Simulation summary

According to r2SCAN, monoclinic Y3HfN4 (C2/m) has a ΔH_f of -1.98 eV/atom.
According to r2SCAN, with independent particles, C15 ZrV2 has a k_film(365 nm) of 3.18 and an index of refraction of the film at 365 nm of 2.37.
According to AMSET (on HSE06's bands), orthorhombic Cd5SeS4 (Cmc21) (wavelength: 850, thickness: 600, diameter: 5, bias: 1.2, gap: HSE06, bands: hse06) has a photodiode electron mobility μ_n of 259.2 cm²/Vs and a mobility μ_p of holes in the photodiode material of 15.0 cm²/Vs.
According to derived from AMSET without the carriers' screening of phonons (r2SCAN's bands fitted to HSE06's, with spin-orbit coupling), and from the phonons' Boltzmann equation (r2SCAN+rVV10), Ga2SiTe (I-42d) has a peak n-type ZT at 300 K with the calculated lattice thermal conductivity of 0.125.
At the r2SCAN level, monoclinic Cu2HgSiSe3S (Cm) shows a net magnetization of 0.00 Bohr magnetons per atom.
According to r2SCAN, hexagonal Bi2Si3O9 (P63/m) has a net magnetization of 0.00 Bohr magnetons per atom.
At the r2SCAN level, trigonal GaGeO3 (P-31m) shows a net magnetization of 0.00 Bohr magnetons per atom.
At the r2SCAN level, hexagonal ZrIrSn (P-62c) (non-spin-polarized) shows a ΔH_f of -0.83 eV/atom.
According to r2SCAN, an orthorhombic Co2CuGe2(013) slab (Pmma) has a surface formation energy of 1.54 J m-2.
According to r2SCAN, a mu-phase Ta7Ni6(01-12) slab (non-spin-polarized) has a surface formation energy of 2.84 J m-2.
At the AMSET without the carriers' screening of phonons (r2SCAN's bands fitted to HSE06's, with spin-orbit coupling) level, CuTaS3 (Pnma) shows a fraction of hole scattering due to polar phonons in the pure crystal at 900 K of 94 %, a p-type power factor anisotropy at 900 K (AMSET, best-axis peak over worst-axis value at the same doping) of 7.5, a p-type PF_max (AMSET, best axis, 900 K) of 43.7 μW/(cm K²), an electrical conductivity σ computed with AMSET for 10¹⁹ cm⁻³ hole doping at 900 K of 7 S/cm and an AMSET carrier mobility at a p-type doping level of 10¹⁹ cm⁻³ and T = 900 K of 4 cm²/Vs.
At the r2SCAN+rVV10 level, orthorhombic BaIBr (barium bromoiodide) (Pnma) shows a mean atomic volume of 36.9 Å3/atom.
According to ensemble Monte Carlo (on r2SCAN's valleys corrected by HSE06), orthorhombic BaCd2O3 (Imm2) has a peak electron drift velocity of 1.94 10⁷ cm/s, a field strength at which the electron drift velocity rises to 90% of its maximum of 220 kV/cm, a Monte Carlo electron mobility along the field of 140 cm²/Vs, an average energy per electron in an electric field of 300 kV/cm of 0.591 eV, an average electron transit velocity for the first 50 nm traveled in a 300 kV/cm field of 2.07 10⁷ cm/s and an electron drift velocity at 300 kV/cm of 1.94 10⁷ cm/s.
According to Boltzmann equation in the hybrid HSE06, Mn3O4 (I41/amd) has a fractional contribution of the wave-like channel to κ_ph at T = 300 K (BTE, HSE06 force constants) of 4.56 % and a phonon ⟨Γ/ω⟩ at 300 K (HSE06, BTE) of 1.72 %.
According to HSE06, cubic La3Sc5O12 (Ia-3d) has a calculated minimum vertical gap between the valence and conduction bands of 5.23 eV, a calculated band gap with SOC of 5.22 eV, a crystal density of 4.88 g/cm3 and a decomposition energy ΔE_d (compound minus competing phases) of 70 meV per atom.
At the r2SCAN level, orthorhombic LaPtAl4 (Cmcm) shows a G-modulus of 59 GPa and a tensile modulus of 145 GPa.
According to HSE06, trigonal Sr2(CN2)F2 (P-3m1) has a net magnetization of 0.00 Bohr magnetons per atom.
According to G₀W₀@r2SCAN, orthorhombic Ba2Ni3N2 (Aea2) has a G0W0 electron lifetime at 2 eV of 3.7 fs, an inelastic mean free path (IMFP) of 2 eV electrons from G₀W₀ of 1.0 nm, an inelastic mean free path (IMFP) of 5 eV electrons from G₀W₀ of 0.4 nm, a G0W0 quasiparticle lifetime of holes 2 eV below the Fermi level of 2.3 fs and a hot-hole inelastic mean free path λ_h at 2 eV from one-shot GW of 0.1 nm.
At the r2SCAN level, tetragonal CuBe2GaSe4 (I-42m) shows a bulk modulus B of 75 GPa.
According to r2SCAN+U, tetragonal Sr2MgWO6 (strontium magnesium tungstate) (I4/m) (temperature: 300) has a κ_ph ∥ c (300 K, BTE, r2SCAN with Hubbard U) of 3.01 W/m-K.
At the r2SCAN level, hexagonal CeMgAg (P-62m) shows a bulk modulus B of 50 GPa.
At the r2SCAN level, tetragonal Mg2TiIn4 (I4/mmm) shows a crystal density of 5.80 g/cm3, a decomposition energy ΔE_d (compound minus competing phases) of 22 meV per atom, an atomisation energy per atom of 2.70 eV/atom and an electronic DOS g(E_F) of 0.28 per eV per atom.
According to HSE06, monoclinic Ba2Cu2ZrSe5 (C2/m) has a calculated E_gap of 0.78 eV.
According to r2SCAN, Mn13Ge2 (P-1) has a net magnetization of 0.00 Bohr magnetons per atom.
At the r2SCAN+U with independent particles and HSE06's gap, at long wavelengths level, Magnéli phase tetravanadium heptoxide (gap: HSE06, wavelength: 589, thickness: 100) shows an index of refraction n(λ → ∞) at the independent-particle level of 2.78 and a static birefringence Δn (IPA) of 0.481.
At the HSE06 level, K3Mn2F7 (I4/mmm) shows a ΔH_f of -2.92 eV/atom.
According to r2SCAN+rVV10, monoclinic Rb2Sb3Te6 (C2/m) has a mean atomic volume of 38.5 Å3/atom.
At the r2SCAN level, LiTl4F5 (I4/m) shows a calculated E_gap of 2.85 eV.
According to r2SCAN, tetragonal Ag2HgGeSe4 (I-42m) has a r2SCAN electron-phonon coupling constant λ at a doping of 0.1 holes per atom of 0.43, a logarithmic average phonon frequency ω_log at 0.1 holes per atom in r2SCAN of 5.8 meV, an anisotropic T_c at a doping of 0.1 holes per atom (r2SCAN) of 0.3 K and a superconducting critical temperature T_c at a hole concentration of 0.1 per atom in r2SCAN of 0.3 K.
According to r2SCAN, orthorhombic ScPdP (Pnma) has an ω_max(Γ) without LO-TO splitting of 349 1/cm, a min. optical phonon freq. of 78 1/cm and an RMS phonon frequency of 221.7 1/cm.
According to r2SCAN+U, ilmenite-type CaPbO3 (R-3) has a mean atomic volume of 14.5 Å3/atom.
At the r2SCAN level, monoclinic Eu2SiS4 (europium thiosilicate) (P21/m) shows a mean atomic volume of 23.6 Å3/atom. In the lab, it shows a volume of 23.94 Å³/atom (diffraction).